Calculated properties

According to hybrid DFT (HSE06), monoclinic Ag<sub>3</sub>LaGa<sub>2</sub>O<sub>6</sub> (C2/m, no. 12) (-2% uniaxial strain along [100]) has a computed direct band gap of 2.281 eV, an energy difference ΔE with respect to the unstrained lattice of 2.657 meV atom⁻¹ and a uniaxial normal stress (compression negative) of -3.020 GPa.
At the SevenNet-0+D3(BJ) (machine-learned potential) level, hexagonal lutetium trichloride (P6<sub>3</sub>/m, no. 176) shows an atomic volume of 25.3 A^3/atom.
At the mTASK level, rhombohedral bismuth iron oxide (R3c, no. 161) (-2% biaxial strain in the (11-20) plane) shows a largest local magnetic moment (spin contribution) of 4.188 μB. Measurements on unstrained BiFeO3 (R3c) find an ordered moment of 3.8 μB (for Fe, approximate).
At the DFT (PBEsol) level, hexagonal HgZnSSe (P6<sub>3</sub>mc, no. 186) shows a computed energy gap of 0.18 eV.
At the revPBE0 level, tetragonal Ac<sub>2</sub>HfN<sub>2</sub>Se<sub>2</sub> (I4/mmm, no. 139) (on the lattice of Ac2HfN2S2) shows a computed energy gap of 2.68 eV.
According to hybrid DFT (HSE06), orthorhombic HfIrAu (Cmcm, no. 63) has a density of states N(E) averaged over approximately E<sub>F</sub> ± 0.2 eV of 0.408 states/eV per atom.
At the DFT (LDA) level, rhombohedral Sr<sub>4</sub>Te<sub>3</sub> (R-3m, no. 166) (-1.6% uniaxial strain along [1-100]) (remark: doubtful: this method may have relaxed the cell to another structure than the given one) shows an atomic volume of 38.0 A^3/atom.
According to hybrid DFT (HSE06), tetragonal SrTe<sub>3</sub> (P-42<sub>1</sub>m, no. 113) (at 0.5 GPa) has an atomic volume of 32.6 A^3/atom.
At the PET-OMat-S (machine-learned potential) level, hexagonal CrFe<sub>3</sub> (P-6m2, no. 187) shows a B<sub>0</sub> of 182 GPa.
At the AM05 level, NiTa2Ge2 (C2/m) shows a density of states N(E) averaged over approximately E<sub>F</sub> ± 0.2 eV of 0.255 states/eV per atom.
At the MACE-MPA-0 (machine-learned potential) level, A15 Ta<sub>3</sub>Sn (at 2 GPa) shows an atomic volume of 18.4 A^3/atom. When Ta3Sn (Pm-3n) at ambient pressure is measured, the volume is 18.36 Å³/atom (diffraction).
According to DFT (r2SCAN), monoclinic copper(II) sulphide (C2/c, no. 15) has a mean first-shell distance at the Cu site of 2.285 Å.
According to B1WC, Cs2Hg2Se3 (C2/m) has a computed energy gap of 1.13 eV.
At the MACE-MPA-0+D3(BJ) (machine-learned potential) level, monoclinic AsSeI (C2/m, no. 12) shows a Hill shear modulus of 8.26 GPa, an E<sub>VRH</sub> of 22.12 GPa and a Poisson's ratio (Voigt–Reuss–Hill average) of 0.339.
At the DFT (LDA) level, orthorhombic TlVF<sub>8</sub> (Amm2, no. 38) shows an atomic volume of 12.6 A^3/atom.
At the HSEsol level, orthorhombic dichromium boride (+3.6% biaxial strain in the (001) plane, other dimensions held) shows a computed energy gap of 0.00 eV. Experiment gives unstrained Cr2B (Fddd) a band gap of 0 eV (a metal, no gap).